DFT results

Compound; Symmetry; System; expt.; Functional; Remark; Result
rhombohedral GaGeSb₂; R3̄m; -; -; optB88-vdW; -; formation energy 0.1 eV per atom
tetragonal GaAl₄P₂As₃; I4̄m2; -; -; GFN1-xTB (tight binding); -; lowest optical phonon frequency at Γ (imaginary shown as negative) 55.84 cm⁻¹
trigonal InGaAsBi; P3m1; -; -; HSE12s; -; mean atomic volume 30 Å^3/atom
orthorhombic MnFeIrSn; Pmmm; -; -; DFT (LDA); doubtful; mean atomic volume 14 Å^3/atom
scheelite-type CaMoO4; I41/a; +1% biaxial strain in the (001) plane; unstrained CaMoO4 (I41/a): band gap 3.87 eV (powder, optical band gap); DFT-HSE06; -; calculated band-gap energy 4.9 eV
Sn2GeSSe5; P3m1; +3.6% shear strain between [11-20] and [1-100]; -; DFT (LDA); -; lowest optical phonon frequency at Γ (imaginary shown as negative) 19.71 cm⁻¹
orthorhombic NbWMo₄; Cmmm; -; -; SevenNet-l3i5 (machine-learned potential); -; formation energy -0.1 eV per atom
ordered cubic perovskite lead indium niobate; -; -; -; HISS; -; calculated band-gap energy 4.3 eV
hexagonal TaV₂C₃; P6̄m2; -; -; AM05; -; magnetic moment per atom 0.2 μB/atom
MgY2O4; Fd-3m; -; -; DD-r2SCANH; -; calculated band-gap energy 6.9 eV
monoclinic SnZn₄Te₂Se₃; Cm; -; -; rev-vdW-DF2; -; reciprocal of the direction-averaged inverse hole effective mass 0.680 m0
tetragonal MnAl₂; P4/mmm; -; -; PBEsol+DMFT; -; "largest paramagnetic-state d-shell local moment at long times 1.303 μB; maximum equal-time d-shell moment 2.276 μB; quasi-particle mass in units of the bare band mass 2.860"
Cd3Hg2SeTe4; R3m; -0.8% biaxial strain in the (10-10) plane; -; DFT-HSE06; -; "calculated direct band gap 0.618 eV; energy difference ΔE with respect to the unstrained lattice 0.892 meV per atom; average in-plane normal stress (+ tensile, − compressive) -0.526 GPa"
L12 FePd₃; -; +3% biaxial strain in the (110) plane; -; MEAM (force field); -; "energy difference ΔE with respect to the unstrained lattice 18.41 meV per atom; average in-plane normal stress (+ tensile, − compressive) 6.761 GPa"
stannite Cu₂HgSnS₄; -; -2% uniaxial strain along [110]; -; PET-OMat-S (machine-learned potential); -; lowest optical phonon frequency at Γ (imaginary shown as negative) 43.62 cm⁻¹
tetragonal perovskite strontium hafnate; -; +3% biaxial strain in the (001) plane, other dimensions held; SrHfO3 (Pnma): band gap 6.1 eV (film, spectroscopic ellipsometry); DD-RSH-CAM; -; calculated direct band gap 6.807 eV
MoZn3; Pm-3m; -; -; PBEsol+DMFT; -; "largest paramagnetic-state d-shell local moment at long times 0.052 μB; maximum equal-time d-shell moment 1.653 μB; quasi-particle mass in units of the bare band mass 1.097"
tetragonal LiSr₂AgO₄; P4/mmm; +3% uniaxial strain along [001], other dimensions held; -; TASK; -; calculated band-gap energy 1.4 eV
hexagonal SrHOCl; P6₃mc; -; -; SevenNet-0 (machine-learned potential); -; mean atomic volume 19 Å^3/atom
triclinic Mg₆SO₃Se₂; P1; -; -; SevenNet-0 (machine-learned potential); -; mean atomic volume 18 Å^3/atom
tetragonal ordered YSb₀.₅As₀.₅; P4/mmm; -; -; DFT (LDA); -; bulk modulus B_0 77 GPa
zinc-blende boron phosphide; -; +2% uniaxial strain along [110], other dimensions held; unstrained BP (adamantine, F-43m): band gap 2.0 eV (300 K); PBE0; -; calculated band-gap energy 2.5 eV
LiNa2CuO2; I4/mmm; -; -; DFT-PBEsol; -; formation energy -1.2 eV per atom
rhombohedral Sc₅InYN₇; R3m; -; -; PET-OMat-S+D3(BJ) (machine-learned potential); -; formation energy -1.8 eV per atom